DFT results

indium bismuthide (P4/nmm, No. 129), +1.6% biaxial strain in the (001) plane | r2SCAN-L | V/N 32 Å3/atom; vs experimental value: unstrained InBi (P4/nmm): volume 29.88 Å³/atom (diffraction)
SnZnCu2S3Se (P1, No. 1), +2% uniaxial strain along [010] | DFT (PBEsol) (remark: without LO-TO splitting) | maximum zone-center phonon frequency (no LO-TO splitting) 325 cm-1
SrWS4 (I41/a) | vdW-DF2 | enthalpy of formation -1.4 eV/atom
strontium zinc gallium silicide SrZn2GaSi (I4mm, No. 107), +0.8% uniaxial strain along [100] | r2SCAN meta-GGA (remark: without LO-TO splitting) | maximum zone-center phonon frequency (no LO-TO splitting) 313 cm-1
Zn5CdS4Se2 (P3m1, No. 156), at 0.5 GPa | r2SCAN meta-GGA | static relative permittivity 9
Ag2In2SeSTe2 (C2) | DFT (PBEsol) | transverse acoustic velocity v_T in polycrystalline form 1.555 km s⁻¹ | Θ_D (elastic) 169.7 K
ScMo5 intermetallic (C2/m, No. 12), at 3 GPa | r2SCAN+D3(BJ) | V/N 16 Å3/atom
tantalum ruthenium silicide TaRu2Si (P4/mmm, No. 123) | r2SCAN meta-GGA | density 12.19 g/cm3 | avg. NN distance r_NN 2.578 Å | a-axis lattice constant 2.951 Å | c 6.430 Å | avg. NN distance at the Ta site (12 neighbors) 2.824 Å
Ba2LiCu intermetallic (P4/mmm, No. 123) | r2SCAN meta-GGA | V/N 36 Å3/atom
ZrLiAg intermetallic (P4/nmm, No. 129) | r2SCAN meta-GGA | enthalpy of formation 0.0 eV/atom
Au4CuSn3 intermetallic (Pmm2, No. 25) | r2SCAN meta-GGA | enthalpy of formation 0.0 eV/atom
ScTiW4 (F-43m), on the lattice of ScTiFe4 | r2SCAN+rVV10 | average DOS within approximately ±0.2 eV of the Fermi level 0.480 states/eV per atom
sodium calcium cadmium arsenide NaCaCdAs (F-43m, No. 216) | PET-OMAD-S (machine-learned potential) | bulk modulus K 36 GPa
arsenic (R-3m, No. 166) | SevenNet-0+D3(BJ) (machine-learned potential) | V/N 30 Å3/atom; vs experimental value: As (Cmce): volume 22.13 Å³/atom (diffraction)
Ta2Nb3Bi intermetallic (Amm2, No. 38) | SevenNet-l3i5 (machine-learned potential) (remark: doubtful: it relaxed to a cell whose proportions differ from the given one's by over 8%) | transverse acoustic velocity v_T in polycrystalline form 1.157 km s⁻¹ | Θ_D (elastic) 146.4 K
IrGa2 intermetallic (Immm, No. 71) | DFT (PBEsol) | enthalpy of formation -0.4 eV/atom
Y2MgSiO6 (I4/m, No. 87) | r2SCAN meta-GGA | effective mass of electrons 0.65 mₑ
barium lutetium palladium oxide Ba2LuPdO6 (Fm-3m, No. 225) | MACE-MPA-0 (machine-learned potential) | lowest q = 0 optical phonon frequency ν_opt (minus sign if imaginary) 74.35 cm-1
magnesium mercury sulfide Mg2Hg5S7 (R3m, No. 160) | DFT (PBEsol) | lowest q = 0 optical phonon frequency ν_opt (minus sign if imaginary) 15.90 cm-1
PdNi2Al (P4/mmm), -1% uniaxial strain along [001] | PET-OMat-S (machine-learned potential) (remark: without LO-TO splitting) | maximum zone-center phonon frequency (no LO-TO splitting) 302 cm-1
Zn3Mg2Se3Te2 (Cm, No. 8) | DFT (PBEsol) | V/N 26 Å3/atom
PtCdAgZn intermetallic (P4mm, No. 99) | r2SCAN meta-GGA (remark: doubtful) | mean magnitude of the group velocity on the Fermi surface 8.745 10⁵ m/s
Rb2Mg2AsSb (P4mm) | PET-MAD-S 1.6 (machine-learned potential) (remark: doubtful) | average κ_L at 300 K 2.495 W m-1 K-1 | phonon thermal conductivity perpendicular to the c-axis at 300 K 3.224 W m-1 K-1 | κ_L along the c axis at 300 K 1.037 W m-1 K-1 | mean phonon thermal conductivity κ_ph at 300 K, excluding phonon-isotope scattering 2.529 W m-1 K-1
GaAl3As2PSb (Pm), -0.5% biaxial strain in the (001) plane | r2SCAN+D3(BJ) | theoretical bandgap 0.6 eV